Compound & Symmetry & Case & Functional & Remark & Result & observed \\
\hline
Ge3SeS2 & P3m1 & - & DFT (r2SCAN) & - & shear modulus G 18 GPa; E 45 GPa & - \\
Mg3As2 & Ia-3 & - & r²SCAN+rVV10 & - & atomic volume 23.4 Å³/atom & volume 23.43 Å³/atom (diffraction) \\
Mg2Pt3O8 & P63mc & - & DD-r²SCANH with spin-orbit coupling & - & calculated bandgap 3.26 eV & - \\
CuGaGe2P4 & P-42m & - & hybrid DFT (HSE06) & - & calculated bandgap 0.68 eV & - \\
In2BiAs2(10-12) surface & P-6m2 & - & r²SCAN+rVV10 & - & surface formation energy 0.47 J m-2 & - \\
CsPt9AgGeAs2 & Amm2 & - & DFT (r2SCAN) & - & ρ(300 K) for 8 nm × 8 nm wire from r2SCAN 32.4 uOhm cm & - \\
MgBe7Te8 & C2 & gap: HSE06, wavelength: 635, thickness: 500 & r²SCAN with spin-orbit coupling, by independent particles and with the shift to HSE06's gap, at 635 nm & - & index of refraction at λ = 635 nm with spin–orbit interaction (if hν is below the direct bandgap) 2.70; Δn at 635 nm (with SOC, for hν < direct Eg) 0.004 & - \\
MgTi4N5 & I4/m & - & DFT-PBEsol & - & enthalpy of formation -1.75 eV atom⁻¹ & - \\
NaWN2 & P63/mmc & - & r²SCAN, from the optical spectrum & - & Drude plasma frequency 3.70 eV & - \\
Sc2WC3 & P3112 & - & DFT (r2SCAN) & - & total magnetic moment per atom 0.00 Bohr magnetons per atom & - \\
arsenopyrite-type FeAsSe & - & - & r²SCAN+rVV10 & - & shear modulus G 115 GPa; E 271 GPa & - \\
LiGa2Al4SnAs7 & P3m1 & - & Boltzmann equation in the hybrid HSE06 & - & off-diagonal fraction κOD/κL at 300 K from phonon Boltzmann transport at the HSE06 level 1.90 %; mean relative phonon linewidth at 300 K (HSE06) 2.0 %; average lattice thermal conductivity at 300 K from the Boltzmann transport equation (HSE06) 7.72 W m-1 K-1 & - \\
Cs2MoSiN4 & F-43m & temperature: 300 & Boltzmann equation in r²SCAN & - & directionally averaged lattice thermal conductivity κL at 300 K from the r2SCAN phonon BTE 7.17 W m-1 K-1; smallest principal value of the lattice thermal conductivity tensor at 300 K from the Boltzmann transport equation with r²SCAN 7.17 W m-1 K-1; κL anisotropy (max/min) at 300 K from the r²SCAN phonon BTE 1.00; r2SCAN average phonon linewidth-to-frequency ratio at 300 K 1.7 % & - \\
PtTe(0001) surface & P-3m1 & - & r²SCAN+D4 & - & surface formation energy 0.23 J m-2 & - \\
Hf2Nb & P-3m1 & - & DFT (r2SCAN) & - & compression modulus 123 GPa & - \\
MgSb2S4 & R-3m & - & r²SCAN+rVV10 & without LO-TO splitting & maximum zone-center phonon frequency (no LO-TO splitting) 310 cm^-1 & - \\
SiSF8(10-10) surface & R3 & - & r²SCAN+rVV10 & - & surface formation energy 0.14 J m-2 & - \\
ScGaO3 & Pna21 & - & DFT-PBEsol & - & D_calc 4.81 g cm⁻³; energy relative to competing phases 38 meV/atom & - \\
Li2AgBi & F-43m & - & DFT (r2SCAN) & - & D_calc 7.01 g cm⁻³; energy relative to competing phases 31 meV/atom; cohesive energy 2.47 eV atom⁻¹; electronic density of states at the Fermi level N(EF) 0.01 per eV per atom & - \\
ordered Mg1.5Cd0.5Zn2Si3As6S & Pmm2 & - & r²SCANh & - & calculated Eg^SOC 0.86 eV; D_calc 4.22 g cm⁻³; energy relative to competing phases 76 meV/atom & - \\
CsGa3Se5 & P21/c & non-spin-polarized & r²SCAN+rVV10 & - & enthalpy of formation -0.92 eV atom⁻¹ & - \\
MgAl3NOF12 & Cm & - & r²SCAN+rVV10 & - & D_calc 2.56 g cm⁻³; energy relative to competing phases 5 meV/atom; cohesive energy 5.07 eV atom⁻¹ & - \\
CaHfTeO6 & P312 & temperature: 300 & Boltzmann equation in r²SCAN & - & average κL (r2SCAN, 300 K) 6 W m-1 K-1; smallest principal value of the lattice thermal conductivity tensor at 300 K from the Boltzmann transport equation with r²SCAN 3.36 W m-1 K-1; κL anisotropy (max/min) at 300 K from the r²SCAN phonon BTE 2.16; mean ratio of phonon line width to phonon frequency at 300 K (DFT-BTE, r2SCAN) 1.32 %; off-diagonal share of the lattice thermal conductivity at 300 K from r2SCAN Boltzmann transport 2.67 % & - \\
LiBa4Ge2ON5 & P-1 & - & hybrid DFT (HSE06) & - & calculated bandgap 3.06 eV & - \\